Simulation summary

| Formula | Space group | Case | Method | Volume [Å³ per atom] | measured |
|---|---|---|---|---|---|
| B2AsP | P-4m2 | 2 + 2 superlattice | r2SCAN | 12.6 | - |
| body-centered tetragonal indium | - | -2% axial strain in the [001] direction | r2SCAN | 26.1 | unstrained In (I4/mmm): volume 25.49 Å³/atom (diffraction) |
| YSi$_{2}$ (yttrium disilicide) | P6/mmm | +0.8% axial strain in the [0001] direction | PET-MAD-S 1.6 (machine-learned potential) | 19.3 | unstrained YSi2 (P6/mmm): volume 17.71 Å³/atom (diffraction) |
| ordered SrAuP$_{0.5}$Sb$_{0.5}$ | Amm2 | - | PET-OMAD-S (machine-learned potential) | 25.0 | - |
| TiAu2 | I4/mmm | -2.4% biaxial strain in the (100) plane | HSE06 | 16.9 | unstrained TiAu2 (I4/mmm): volume 16.74 Å³/atom (diffraction) |
| molybdenum tungsten hydride (MoW$_{2}$H$_{3}$) | Cmcm | - | r2SCAN-L | 8.8 | - |
| lithium magnesium bromide (Li$_{2}$MgBr$_{4}$) | Cmmm | - | PBEsol | 22.9 | - |
| intermetallic Ba$_{2}$Sr$_{2}$ZnAu | P$\bar{4}$m2 | - | WC | 36.7 | - |
| wurtzite zinc telluride | P6$_{3}$mc | biaxially strained by +1.5% in the (10$\bar{1}$0) plane | bond-order (force field) | 27.8 | unstrained ZnTe (P63mc): volume 27.59 Å³/atom (diffraction) |
| indium gallium antimonide (InGa$_{5}$Sb$_{6}$) | P3m1 | biaxially strained by -1% in the (10$\bar{1}$0) plane | HSE12s | 29.4 | - |
| LuNbO4 | P21/c | - | r2SCAN+D3(BJ)-ATM | 12.7 | - |
| SrPbCu2O2Te2 | P3m1 | - | optPBE-vdW | 23.2 | - |
| PdGe (palladium monogermanide) | P2$_{1}$3 | under 5 GPa | LDA | 14.7 | PdGe (Pnma) at ambient pressure: volume 15.75 Å³/atom (diffraction) |
| ordered In$_{0.25}$Ga$_{0.75}$P$_{0.5}$Sb$_{0.5}$ | P3m1 | biaxially strained by +1.5% in the (0001) plane | PET-OMat-S (machine-learned potential) | 27.4 | - |
| intermetallic Hf$_{4}$Mo | I4/m | - | MACE-MPA-0 (machine-learned potential) | 20.9 | - |
| intermetallic MoPt$_{3}$ | Pmmm | - | HSE06 | 15.0 | - |